First-principles data

Co4PdCu (Cm) | PBEsol | calculated density: 9.879 g/cm3 | mean NN distance: 2.457 Å | lattice parameter a: 8.387 Å | lattice parameter b: 2.546 Å | unit-cell parameter c: 7.047 Å | β (conventional cell): 115.0 degrees
orthorhombic MoPdB₂ (Pnma) | r2SCAN | calculated density: 8.713 g/cm3 | mean NN distance: 2.039 Å | lattice parameter a: 5.277 Å | lattice parameter b: 3.157 Å | unit-cell parameter c: 10.25 Å | average of the 5 shortest interatomic distances from the Pd site: 2.291 Å
Be2CuAlTe4 (I-42m) | HSE06 | calculated density: 5.159 g/cm3 | mean NN distance: 2.500 Å | lattice parameter a: 5.826 Å | unit-cell parameter c: 11.74 Å | average of the 4 shortest interatomic distances from the Al site: 2.613 Å
orthorhombic Pd₃Ge (Pmmn) | r2SCAN | calculated density: 10.99 g/cm3 | mean NN distance: 2.683 Å | lattice parameter a: 4.497 Å | lattice parameter b: 5.620 Å | unit-cell parameter c: 4.684 Å | average of the 12 shortest interatomic distances from the Pd site: 2.762 Å
orthorhombic Mg₂HgZnSeTe₃ (Pmm2) | PBEsol | calculated density: 5.263 g/cm3 | mean NN distance: 2.615 Å | lattice parameter a: 4.420 Å | lattice parameter b: 8.872 Å | unit-cell parameter c: 6.246 Å | average of the 4 shortest interatomic distances from the Mg site: 2.726 Å
monoclinic Co₂Fe₅Pd₃ (P2/m) | PBEsol | calculated density: 9.620 g/cm3 | mean NN distance: 2.472 Å | lattice parameter a: 4.397 Å | lattice parameter b: 2.685 Å | unit-cell parameter c: 10.49 Å | β (conventional cell): 92.86 degrees
orthorhombic ordered AlP₀.₂₅As₀.₇₅ (Amm2) | r2SCAN | calculated density: 3.394 g/cm3 | mean NN distance: 2.416 Å | lattice parameter a: 3.977 Å | lattice parameter b: 7.955 Å | unit-cell parameter c: 11.25 Å | average of the 4 shortest interatomic distances from the Al site: 2.436 Å
hexagonal TiMoS₂Te₂ (P6̄m2) | rev-vdW-DF2 | calculated density: 5.921 g/cm3 | mean NN distance: 2.594 Å | lattice parameter a: 3.434 Å | unit-cell parameter c: 12.72 Å | average of the 6 shortest interatomic distances from the Ti site: 2.471 Å
tetragonal NdOBiS₂ (P4/nmm) | rev-vdW-DF2 | calculated density: 6.605 g/cm3 | mean NN distance: 2.509 Å | lattice parameter a: 3.979 Å | unit-cell parameter c: 13.76 Å | average of the 4 shortest interatomic distances from the Nd site: 2.320 Å; vs experiment: a = 3.996, c = 13.464 Å (tetragonal P4/nmm)
triclinic MgAgZn₂Se₄ (P1) | r2SCAN | calculated density: 4.917 g/cm3 | mean NN distance: 2.473 Å | lattice parameter a: 7.065 Å | lattice parameter b: 7.211 Å | unit-cell parameter c: 8.171 Å
monoclinic Mg₂RhAu₃Zn₁₀ (Cm) | r2SCAN | calculated density: 9.249 g/cm3 | mean NN distance: 2.626 Å | lattice parameter a: 10.37 Å | lattice parameter b: 8.512 Å | unit-cell parameter c: 5.918 Å | β (conventional cell): 106.4 degrees
orthorhombic AgCu₂PTe₄ (Ama2) | r2SCAN | calculated density: 5.983 g/cm3 | mean NN distance: 2.570 Å | lattice parameter a: 9.356 Å | lattice parameter b: 8.336 Å | unit-cell parameter c: 11.05 Å
tetragonal Pd₄Ag₂MgZn (P4/mmm) | r2SCAN | calculated density: 9.905 g/cm3 | mean NN distance: 2.680 Å | lattice parameter a: 4.204 Å | unit-cell parameter c: 6.934 Å | average of the 12 shortest interatomic distances from the Mg site: 2.746 Å
Fe3Ga2Si4 (Cmcm) | r2SCAN | calculated density: 6.311 g/cm3 | mean NN distance: 2.360 Å | lattice parameter a: 3.597 Å | lattice parameter b: 12.18 Å | unit-cell parameter c: 10.07 Å | average of the 11 shortest interatomic distances from the Ga site: 2.627 Å
trigonal NaGaSSe (P3m1) | rev-vdW-DF2 | calculated density: 3.487 g/cm3 | mean NN distance: 2.617 Å | lattice parameter a: 3.606 Å | average of the 4 shortest interatomic distances from the Na site: 2.895 Å
Pt2ZrTeSe5 (Cm) | PBEsol | calculated density: 7.779 g/cm3 | mean NN distance: 2.536 Å | lattice parameter a: 6.307 Å | lattice parameter b: 11.04 Å | unit-cell parameter c: 6.448 Å | β (conventional cell): 107.4 degrees
hexagonal Fe₃As (P6₃/mmc) | r2SCAN | calculated density: 7.972 g/cm3 | mean NN distance: 2.516 Å | lattice parameter a: 5.208 Å | unit-cell parameter c: 4.299 Å | shortest Fe–X distance (X any atom): 2.486 Å
Cs2PdHg2Cl8 (C2/m) | HSE06 | calculated density: 4.093 g/cm3 | mean NN distance: 2.506 Å | lattice parameter a: 12.19 Å | lattice parameter b: 7.211 Å | unit-cell parameter c: 10.46 Å | β (conventional cell): 111.2 degrees
orthorhombic strontium pyrovanadate (Sr₂V₂O₇) (Cmcm) | r2SCAN | calculated density: 4.925 g/cm3 | mean NN distance: 1.929 Å | lattice parameter a: 3.788 Å | lattice parameter b: 25.14 Å | unit-cell parameter c: 5.511 Å | average of the 6 shortest interatomic distances from the V site: 1.908 Å
Al5Te6 (C2/m) | PBEsol | calculated density: 5.386 g/cm3 | mean NN distance: 2.794 Å | lattice parameter a: 6.988 Å | lattice parameter b: 12.08 Å | unit-cell parameter c: 6.991 Å | β (conventional cell): 109.7 degrees
hexagonal Zr₃Ir₂RhIn₃ (P6̄2m) | r2SCAN | calculated density: 10.86 g/cm3 | mean NN distance: 2.779 Å | lattice parameter a: 7.697 Å | unit-cell parameter c: 3.296 Å | average of the 4 shortest interatomic distances from the In site: 2.750 Å
orthorhombic Nb₂Se₅ (Pmmn) | r²SCAN+D3(BJ) | calculated density: 4.324 g/cm3 | mean NN distance: 2.383 Å | lattice parameter a: 4.712 Å | lattice parameter b: 15.23 Å | unit-cell parameter c: 6.216 Å | average of the 5 shortest interatomic distances from the Nb site: 2.515 Å
Au2N2C2SO (Pm) | rev-vdW-DF2 | calculated density: 5.753 g/cm3 | mean NN distance: 1.457 Å | lattice parameter a: 3.429 Å | lattice parameter b: 6.368 Å | unit-cell parameter c: 6.553 Å | β (conventional cell): 94.83 degrees
orthorhombic Sc₄SiPS₂ (Cmme) | PBEsol | calculated density: 3.485 g/cm3 | mean NN distance: 2.610 Å | lattice parameter a: 7.419 Å | lattice parameter b: 10.49 Å | unit-cell parameter c: 7.417 Å